Computed values

| crystal | symmetry | case | functional | remark | result | observed |
|---|---|---|---|---|---|---|
| tetragonal Cu$_2$MoRu | P4/mmm, No. 123 | on the lattice of Ti2MoRu | PBE | - | DOS within ~0.2 eV of E$_F$ 1.083 states/eV per atom; average Fermi velocity 3.283 10⁵ m/s | - |
| wurtzite CdTe | - | - | PET-OMAD-S (machine-learned potential) | - | mean atomic volume 34 Å^3/atom | CdTe (F-43m): volume = 34.01 Å³/atom (diffraction) |
| ilmenite-type MgGeO$_3$ | - | - | HSE06@PBE | - | calculated E$_g$ 5.7 eV | MgGeO3 (Pbca): optical gap = 5.68 eV (polycrystal, 295 K, diffuse reflectance) |
| delafossite InCuO2 | R-3m | - | r2SCAN | - | calculated E$_g$ 0.7 eV | - |
| scheelite CaWO$_4$ | - | - | PBEsol | - | lattice constant a 5.234 angstrom; cell length c 11.25 angstrom; density ρ 6.205 g/cm³; mean nearest-neighbor separation 1.904 angstrom; mean Ca–neighbor distance (8 nearest neighbors) 2.436 angstrom | a = 5.25, c = 11.4 Å (scheelite), density = 6.1 g/cm³ (scheelite, specific gravity) |
| cubic HfNiGe | F$\bar{4}$3m, No. 216 | - | GW (G0W0@PBEsol) | - | calculated E$_g$ 1.1 eV | - |
| hexagonal Hf$_3$AlB$_8$ | P6/mmm, No. 191 | - | PET-OMAD-S (machine-learned potential) | - | polycrystalline shear modulus in the Voigt-Reuss-Hill approximation 178.6 GPa; Hill-averaged Young's modulus 424.8 GPa; C$_{11}$ 523.1 GPa; C$_{12}$ 86.30 GPa; C$_{13}$ 126.3 GPa; C$_{33}$ 350.4 GPa | - |
| tetragonal WTaCuAl$_5$ | P4/mmm, No. 123 | - | r2SCAN | without LO-TO splitting | top zone-centre optical mode 385 1/cm | - |
| B1 ZnO | - | - | GW (G0W0@LDA) | - | calculated lowest direct bandgap 3.807 eV | ZnO (P63mc): band gap = 3.2 eV (300 K) |
| rock-salt YS | - | - | PBEsol | - | mean free path of electrons at 300 K 5.155 nm | - |
| Heusler LiIrGa$_2$ | - | at 9 GPa | PBEsol | - | lattice constant a 5.904 angstrom; density ρ 10.93 g/cm³; mean nearest-neighbor separation 2.557 angstrom; minimum first-shell coordination distance d$_{min}$ of Ga 2.557 angstrom; maximum first-shell bond length around gallium 2.557 angstrom; dilatation ΔV/V -5.462 % | LiIrGa2 (Fm-3m) at ambient pressure: a = 6.004 Å (diffraction) |
| cubic Ag$_3$Pb | Pm$\bar{3}$m, No. 221 | - | PW91 | doubtful | DOS within ~0.4 eV of E$_F$ 0.292 states/eV per atom | - |